Computed values

Ni₂CuIn [I4/mmm, no. 139] | SevenNet-0 (machine-learned potential) | volume per atom 13.2 Å^3/atom
B₃N₂As [C222, no. 21] | DFT (PBEsol) | polycrystalline longitudinal sound velocity 10.78 km/s | polycrystalline transverse sound velocity 6.848 km/s | elastic-constant Debye temperature TD 1114 K
MnAlGe [Pnma] | r2SCAN meta-GGA (remark: without LO-TO splitting) | highest optical phonon frequency at Γ 452 1/cm
Ga2Te3 [Cc] | OFR2 | volume per atom 30.6 Å^3/atom
2H-SiC [P63mc], +0.8% biaxial strain in the (11-20) plane | DFT (PBEsol) (remark: without LO-TO splitting) | highest optical phonon frequency at Γ 810 1/cm [observed: unstrained SiC (3C (zinc blende), F-43m): highest zone-centre phonon = 797.5 cm⁻¹ (292 K, FTIR reflectance)]
famatinite-type Cu₃AsSe₄, +0.8% uniaxial strain along [001] | HSE06 hybrid DFT | volume per atom 21.7 Å^3/atom
K₂CaGeO₄ [I-4, no. 82] | SevenNet-l3i5 (machine-learned potential) (remark: without LO-TO splitting) | highest optical phonon frequency at Γ 697 1/cm
Co₂AlSi [P4/mmm, no. 123] | LAK | magnetic moment per atom 0.32 μ_B/atom
W₃MoS₂Se₆ [P3m1, no. 156], +1.5% biaxial strain in the (0001) plane, other dimensions held | GFN1-xTB (tight binding) (remark: doubtful: it relaxed to a cell whose proportions differ from the given one's by over 8%; without LO-TO splitting) | highest optical phonon frequency at Γ 424 1/cm
K₂N₃Br [P4/mbm, no. 127] | DFT (PBEsol) | lowest Γ-point phonon frequency excluding acoustic modes (imaginary reported as negative) 54.94 1/cm | average electronic part of the relative permittivity 2.759 | direction-averaged n(0) 1.661 | birefringence Δn (ne − no) -0.136
Te₄AsP₃Se₂ [Cm, no. 8] | DD-PBE0 | theoretical bandgap 0.33 eV
TiCu2Ga [P4/mmm] | r2SCAN meta-GGA | formation energy -0.17 eV/atom
Pb₃S₂Se [C2/c, no. 15], -2.4% biaxial strain in the (001) plane | DFT-LDA | E(ε) − E(0) 6.629 meV/atom | average in-plane stress (tensile positive) -1.824 GPa
Pt3S2Se4 [P-3m1] | r2SCAN+D3(BJ) (remark: doubtful: the gap is so narrow that the bands may be crossed or inverted) | theoretical minimum direct energy gap 0.639 eV
Rb2AsAgCl6 [Fm-3m], on the lattice of Rb2ScAgCl6 | HSE06 hybrid DFT (remark: without LO-TO splitting) | highest optical phonon frequency at Γ 275 1/cm
VWSi2C4 [P3m1], on the lattice of HfWSi2C4 | r2SCAN+SOC | density of electronic states g(E) within roughly 0.2 eV on either side of the Fermi level 0.383 states/eV per atom